Crystal; Symmetry; Case; Functional; Remark; Result; experiment
Gd4MnFe3Si4; I-42m; -; DFT (PBEsol); -; "DOS near E_F (about ±0.4 eV) 0.988 states/eV per atom; degree of spin polarisation around E_F -14.56 %; largest local magnetic moment (spin contribution) 6.864 Bohr magnetons"; -
ordered K0.5Rb2.5CuBr2; C2/m; -; r2SCAN+SOC; -; mean atomic volume 41.3 A^3/atom; -
Na2LiGaF6; Fm-3m; -; DFT-LDA; -; calculated band-gap energy 6.02 eV; -
Ti7Si4; R-3m; -; MACE-MPA-0 (machine-learned potential); -; mean atomic volume 15.6 A^3/atom; -
A15 V3Sn; Pm-3n; -1.5% biaxial strain in the (111) plane; CHGNet 0.3.0 (machine-learned potential); -; "ΔE vs. the undeformed cell 2.422 meV/atom; direction-averaged in-plane stress σ_ip (positive for tension) -1.766 GPa"; -
Co2Ga3; P-3m1; -; HSE06 hybrid DFT; doubtful: it includes the strain energy of another functional's geometry; formation energy per atom -0.02 eV/atom; -
Ta2Si; I4/mcm; +1.6% uniaxial strain along [100], other dimensions held; HISS; -; calculated band-gap energy 0.00 eV; unstrained Ta2Si (I4/mcm): band gap = 0 eV (metallic, no gap)
CeFeSi2; Cmcm; -; HISS; -; mean atomic volume 16.1 A^3/atom; -
CsIO3; R3m; -0.8% biaxial strain in the (0001) plane; r2SCAN meta-GGA; without LO-TO splitting; highest optical phonon frequency at Γ 771 cm^-1; -
YCo2Al2; I4/mmm; -; DFT (PBEsol); -; "elastic constant C33 185.4 GPa; elastic constant C44 39.79 GPa; Poisson's ratio from the Hill-averaged bulk and shear moduli 0.358; longitudinal wave speed c_L in a polycrystal 5.680 km s⁻¹; polycrystalline shear wave velocity 2.669 km s⁻¹; elastic-constant Debye temperature T_D 358.0 K"; -
Nb6MoPd; Cmmm; -; DFT-LDA; -; DOS near E_F (about ±0.2 eV) 0.812 states/eV per atom; -
Hg3Zn3SSe5; P3m1; +3.6% biaxial strain in the (0001) plane; HSE12s; -; calculated E_g^dir 0.753 eV; -
SiPd2; I4/mmm; -; DFT-LDA; -; DOS near E_F (about ±0.2 eV) 0.361 states/eV per atom; -
Ni9ZnBi2; P4/mmm; -; vdW-DF2; -; "DOS near E_F (about ±0.4 eV) 1.041 states/eV per atom; degree of spin polarisation around E_F -9.24 %; largest local magnetic moment (spin contribution) 0.267 Bohr magnetons"; -
Y5O7; C2/m; +4.5% uniaxial strain along [010]; DFT (PBEsol); -; "DOS near E_F (about ±0.4 eV) 0.169 states/eV per atom; ΔE vs. the undeformed cell 19.64 meV/atom; longitudinal stress in uniaxial tension (+) or compression (−) 10.25 GPa"; -
Li6PO5I; F-43m; -; DFT-LDA; without LO-TO splitting; highest optical phonon frequency at Γ 1021 cm^-1; -
ordered Sc4.5Al1.5N; P-3m1; at 16 GPa; r2SCAN meta-GGA; -; "cell length a 5.985 Å; c 7.337 Å; ρ 3.747 g/cm3; average nearest-neighbor distance ⟨d_NN⟩ 2.300 Å; shortest center-to-vertex distance in the Al coordination polyhedron 2.986 Å; longest center-to-vertex distance in the Al coordination polyhedron 3.001 Å"; -
Zn3InAlSe6; R3; +1.5% biaxial strain in the (0001) plane; DFT-LDA; -; calculated band-gap energy 1.02 eV; -
Mn2FeGaN; P4/mmm; -; r2SCAN meta-GGA; -; formation energy per atom -0.29 eV/atom; -
BeZn3TeS3; Ima2; -; PET-MAD-S 1.6 (machine-learned potential); -; mean atomic volume 20.3 A^3/atom; -
Ba2BiCl; R-3m; -; PET-OMAD-S (machine-learned potential); -; "Voigt–Reuss–Hill shear modulus 9.44 GPa; Young's modulus (Voigt–Reuss–Hill average) 24.06 GPa; elastic constant C11 38.49 GPa; elastic constant C12 17.11 GPa; elastic constant C13 13.88 GPa; elastic constant C33 15.38 GPa"; -
Na2NiCrF7; Imma; -0.5% biaxial strain in the (001) plane; SevenNet-l3i5+D3(BJ) (machine-learned potential); -; mean atomic volume 12.6 A^3/atom; unstrained Na2NiCrF7 (Imma): volume = 12.37 Å³/atom (diffraction)
K4Li2AlGaP4; I222; +1.5% biaxial strain in the (001) plane; mBEEF; -; calculated E_g^dir 2.399 eV; -
C12H12N2S2; P-1; at 3 GPa; r2SCAN+D3(BJ); -; calculated E_g^dir 2.554 eV; -